According to r2SCAN, V2Ni4AlGa5 (space group I4/mmm) has a N(E) within ~0.4 eV of EF of 0.481 states/eV per atom, an ω_max(Γ) of the simulation cell of 337.5 1/cm and a mixing energy relative to VNi2Al3 and VNi2Ga3 in the P4/mmm structure of -17.29 meV/atom.

According to vdW-DF3-opt2, YPd5Te (space group P4/mmm) has a mean atomic volume of 18 Å³/atom.

At the MACE-MPA-0 (machine-learned potential) level, Ti2W2CN (space group Imm2) (remark: doubtful: it relaxed to a cell whose proportions differ from the given one's by over 8%) shows a mean atomic volume of 13 Å³/atom.

At the r2SCAN+SOC level, Ta2WSiC4 (space group P3m1) ((0001) biaxial strain, ε∥ = +1.6%, ε⊥ = 0) shows a N(E) within ~0.2 eV of EF of 0.482 states/eV per atom, a strain energy per atom of 9.470 meV/atom and an average in-plane stress (σxx + σyy)/2 (tensile > 0) of 7.160 GPa.

According to PBEsol, KB2TaO6 (space group R-3) has a G_Hill of 33.84 GPa, an E_Hill of 83.63 GPa, a C11 of 199.7 GPa, a C12 of 17.45 GPa and a C13 of 30.68 GPa.

At the r2SCAN level, LaPt4Ag (space group F-43m) shows an enthalpy of formation of -0.8 eV atom⁻¹.

At the r2SCAN level, Hf2ZrLiN (space group P4/mmm) shows a mean atomic volume of 17 Å³/atom.

At the PBEsol level, RhAsSe (space group P213) (at a pressure of 20 GPa) shows a softest optical mode frequency at q = 0 (negative if unstable) of 130.7 1/cm, a mean electronic dielectric constant ε∞ of 18.91, a polarization-averaged long-wavelength refractive index of 4.349 and a linear birefringence (e-ray index minus o-ray index) of 0.000.

According to LDA, IrAsTe (space group P213) has an enthalpy of formation of -0.4 eV atom⁻¹.

According to BLYP+SOC, Fr2BaCl4 (space group I4/mmm) has a mean atomic volume of 49 Å³/atom.

According to PET-MAD-S 1.6 (machine-learned potential), Ti3W3Al2C4 (space group P3m1) has a mean atomic volume of 12 Å³/atom.

At the HSE06 level, KNa2Au3BiSb (space group R3m) shows an enthalpy of formation of -0.4 eV atom⁻¹.

According to r2SCAN, wurtzite zinc monoxide (space group P63mc) (under biaxial strain of -2.4% in the (10-10) plane) has a mean atomic volume of 12 Å³/atom. When unstrained ZnO (P63mc) is measured, the volume is 11.90 Å³/atom (293 K, diffraction).

At the SevenNet-0 (machine-learned potential) level, NaZnAsO4 (sodium zinc arsenate) (space group I-4) shows a mean atomic volume of 16 Å³/atom.

At the rVV10 level, CuFeSe2 (space group P-4m2) (remark: not the ground state) shows a N(E) within ~0.2 eV of EF of 0.929 states/eV per atom, an average Fermi velocity of 2.191 10⁵ m/s, a spin polarization near the Fermi level of -30.59 %, a G_Hill of 15.57 GPa, an E_Hill of 39.20 GPa and a C11 of 64.55 GPa.

At the r2SCANh level, ScIn2AlN4 (space group Amm2) (at a pressure of 10 GPa) shows a computed E_gap of 2.5 eV.

At the PBEsol level, FeCoPd2P2 (space group P-4m2) shows a N(E) within ~0.4 eV of EF of 0.600 states/eV per atom.

According to PBEsol, cobalt triantimonide skutterudite (at a pressure of 1.5 GPa) has a softest optical mode frequency at q = 0 (negative if unstable) of 79.30 1/cm, a lattice thermal conductivity (κxx + κyy + κzz)/3 at 300 K of 12.04 W/(m K) and an average κL at 300 K (isotopically pure) of 12.19 W/(m K). Experiment gives CoSb3 (skutterudite, Im-3) at ambient pressure a thermal conductivity of 10 W/(m K).

According to rVV10, HfTi4S10 (space group C2/m) (under biaxial strain of +0.8% in the (001) plane) has a mean atomic volume of 20 Å³/atom.

According to rVV10, Y2AlInCl8 (space group P-1) has a direction-averaged hole mass mh (harmonic mean) of 1.521 mₑ, a G_Hill of 8.28 GPa, an E_Hill of 21.92 GPa and a Poisson's ratio from the Hill-averaged bulk and shear moduli of 0.324.

According to PBEsol+D3(BJ), KCdSbCl6 (space group P312) has an enthalpy of formation of -1.3 eV atom⁻¹.

According to PBEsol, AgYGaSn (space group Pmmm) (remark: without LO-TO splitting) has an ω_max(Γ) of 198 1/cm.

According to N12, Hf6CuAg5 (space group Cmm2) has a N(E) within ~0.4 eV of EF of 0.516 states/eV per atom.

At the PBEsol level, CuHg2GaTe2SeS (space group P1) shows a bulk modulus of 55 GPa.